HSE06 run on RuYGeSi2 (Fmm2) finished: near-Fermi-level density of states (DOS, window half-width ≈ 0.4 eV) = 0.295 states/eV per atom, largest normal-mode wavenumber at the simulation cell's Brillouin-zone center = 469.6 1/cm
r²SCAN run on TaV2C2 (R-3m) finished: crystallographic density Dx = 9.207 g cm⁻³, average distance from each atom to its closest neighbor = 2.061 Å, a-axis lattice constant = 3.020 Å, cell length c = 21.02 Å, average Ta-site bond length (6 nearest neighbors) = 2.217 Å
PET-OMat-S (machine-learned potential) run on Zn2HgMgTe4 (P3m1), -2% biaxial strain in the (0001) plane (remark: without LO-TO splitting) finished: top zone-centre optical mode = 271 1/cm
vdW-DF3-opt2 run on NaAlSi (P63/mmc) finished: volume per atom = 23 Å³/atom; vs experiment: NaAlSi (P4/nmm): volume = 21.03 Å³/atom (diffraction)